Calculated properties

1. KScOF2 (space group P4/mmm): HSE06 hybrid DFT calculated direct gap Eg^dir 5.62 eV
2. CdGeO3 perovskite (space group Pnma): HSE06 hybrid DFT calculated direct gap Eg^dir 2.94 eV
3. CaCdSn2O6 (space group Imm2): HSE06 hybrid DFT calculated direct gap Eg^dir 3.30 eV, mass density 6.54 g/cc, formation energy ΔEcp relative to the most competing phases 44 meV atom⁻¹
4. CsCN3H4 (space group Pnma): HSE06 hybrid DFT calculated direct gap Eg^dir 5.36 eV
5. Cs2Hg3Se4 (space group C222): HSE06 hybrid DFT calculated direct gap Eg^dir 1.22 eV [expt.: Cs2Hg3Se4 (Ibam): band gap 2.6 eV]
6. KCu2NbS4 (space group Ama2): HSE06 hybrid DFT calculated direct gap Eg^dir 2.73 eV
7. BeAs2 (space group C2221): HSE06 hybrid DFT calculated direct gap Eg^dir 2.06 eV
8. KGeAs (space group R3m): HSE06+D3 calculated direct gap Eg^dir 1.38 eV, mass density 4.01 g/cc
9. β-HfNI: HSE06 hybrid DFT calculated direct gap Eg^dir 2.95 eV
10. LiSc(SO4)2 (space group R3): HSE06 hybrid DFT calculated direct gap Eg^dir 6.77 eV
11. Na2Be(CO3)2 (space group C2): HSE06 hybrid DFT calculated direct gap Eg^dir 7.35 eV
12. (NF3)(BrF5) (space group Cm): HSE06 hybrid DFT calculated direct gap Eg^dir 5.68 eV
13. Cs2PbB2O5 (space group C2): r2SCAN meta-GGA calculated direct gap Eg^dir 3.40 eV
14. NaSbS2 (space group R-3m): HSE06 hybrid DFT calculated direct gap Eg^dir 1.76 eV [expt.: NaSbS2 (alloy, Fm-3m): smallest direct gap 2.0 eV (film, optical absorption)]
15. RbNaTeCl6 (space group P312): HSE06 hybrid DFT calculated direct gap Eg^dir 3.92 eV
16. WO3 (space group P2_1/c): HSE06 hybrid DFT calculated direct gap Eg^dir 3.13 eV [expt.: WO3 (monoclinic, P21/c): band gap 2.8 eV]
17. BeIn2O4 (space group I4/mmm): HSE06 hybrid DFT calculated direct gap Eg^dir 2.36 eV, mass density 7.45 g/cc, formation energy ΔEcp relative to the most competing phases 482 meV atom⁻¹
18. CaIn2O4 (space group Cm): HSE06 hybrid DFT calculated direct gap Eg^dir 3.03 eV, mass density 5.74 g/cc, formation energy ΔEcp relative to the most competing phases 108 meV atom⁻¹ [expt.: CaIn2O4 (Pnma): band gap 3.2 eV (powder, approximate, RuO2-loaded photocatalyst)]
19. BaTiSiO5 (space group Cc): r2SCAN meta-GGA calculated direct gap Eg^dir 3.07 eV
20. CH2N2 (space group Fdd2): HSE06 hybrid DFT calculated direct gap Eg^dir 7.01 eV
21. ZnSb2O3Cl2 (space group R32): HSE06 hybrid DFT calculated direct gap Eg^dir 4.64 eV, calculated fundamental gap including spin–orbit effects 4.27 eV
22. RbCaF3 (space group Pm-3m): HSE06 hybrid DFT calculated direct gap Eg^dir 8.90 eV [expt.: band gap 10.9 eV]
23. α-LiGaO2 (space group R-3m): HSE06 hybrid DFT calculated direct gap Eg^dir 6.12 eV [expt.: LiGaO2 (orthorhombic, Pna21): band gap 5.6 eV]
24. Li2Si4O9 (space group P2): r2SCAN+rVV10 calculated direct gap Eg^dir 6.01 eV
25. Rb2ZnGeO4 (space group Cmc2_1): HSE06 hybrid DFT calculated direct gap Eg^dir 4.58 eV
26. BiBr3 (space group R-3c): HSE06+D3 calculated direct gap Eg^dir 2.54 eV, mass density 5.75 g/cc, formation energy ΔEcp relative to the most competing phases 23 meV atom⁻¹ [expt.: BiBr3 (P21/c): density 5.6 g/cm³ (printed as specific gravity)]
27. BaNiO3-type BaTiS3: HSE06 hybrid DFT calculated direct gap Eg^dir 0.06 eV [expt.: band gap 0.35 eV (lowest absorption edge in polarised infrared transmission)]
28. KInGeTe4 (space group I222): HSE06 hybrid DFT calculated direct gap Eg^dir 0.94 eV
29. cryolite-type Na3LuF6 (space group P2_1/c): r2SCAN meta-GGA calculated direct gap Eg^dir 6.34 eV
30. Zn2BeH2F4 (space group C2): r2SCAN meta-GGA calculated direct gap Eg^dir 5.40 eV
31. LaBiTa2O8 (space group P1): HSE06 hybrid DFT calculated direct gap Eg^dir 4.73 eV
32. Na3H2(OH) (space group Cm): r2SCAN meta-GGA calculated direct gap Eg^dir 4.87 eV